compound  space group  method  bulk modulus K [GPa]  expt.
C40 VSi2  P6422  r²SCAN  188  bulk modulus 167.2 GPa (single crystal, Hill average of measured single-crystal elastic constants)
CrTi$_{4}$Se$_{8}$  C2/m  r²SCAN  50  -